First-principles data

- AcNi$_4$Ge in P-6m2: r2SCAN formation energy -0.31 eV/atom
- AcIrIn$_5$ in P4/mmm: PBEsol with the coupling to phonons linear specific heat coefficient 7.32 mJ/(mol K²)
- InSnCl$_3$ in R-3: HSE06 calculated min. direct gap 3.41 eV
- sulvanite-type Cu$_3$VSe$_4$: r2SCAN formation energy -0.58 eV/atom
- RbBaTeCl in R3m: r2SCAN V/N 41.3 Å^3/atom
- AlPN2 in Cc, temperature: 300, bands: hse06, carriers: holes, doping: 19: AMSET (r2SCAN's bands fitted to HSE06's, with spin-orbit coupling) hole mobility at 300 K (AMSET) 146 cm² V⁻¹ s⁻¹, hole mobility μ$_h$ at 300 K along the second-highest-mobility axis (AMSET) 83 cm² V⁻¹ s⁻¹, fraction of hole scattering due to polar phonons in the pure crystal at 300 K 73 %, hole POP scattering rate at 300 K (undoped crystal) 13.6 per ps, AMSET-calculated mobility at 300 K for a hole concentration of 10¹⁹ cm⁻³ 50 cm² V⁻¹ s⁻¹, p-type conductivity at p = 10¹⁹ cm⁻³ and 300 K (AMSET) 79 S/cm
- SrCuSeF in P4/nmm: r2SCAN+rVV10 calculated E$_g$ 1.80 eV; vs measured: SrCuSeF (P4/nmm): optical gap 2.8 eV (at an unstated temperature, by optical transmission, on a film)
- K$_3$Be$_2$F$_7$ in C222$_1$: r2SCAN+rVV10 V/N 14.8 Å^3/atom
- Lu$_2$CBr$_2$ in R-3m: r2SCAN+D4 minimum VB1–VB2 splitting over states near the VBM 0.00 eV, smallest principal effective mass of holes 1.11 m_e, largest principal effective mass of holes 26.56 m_e, VB1–VB2 splitting at the VBM 0.00 eV, mean conduction-band effective mass parallel to the layers 0.35 m_e
- AcTh$_2$N$_3$ in Immm: PBEsol formation energy -1.50 eV/atom
- TiCuGa$_2$ in P4/mmm: PBEsol electrical resistivity at 300 K 12.5 μΩ-cm
- Li$_2$CdTiO$_4$ in I-42m: r2SCAN ε$_∞$ (r2SCAN) 3.63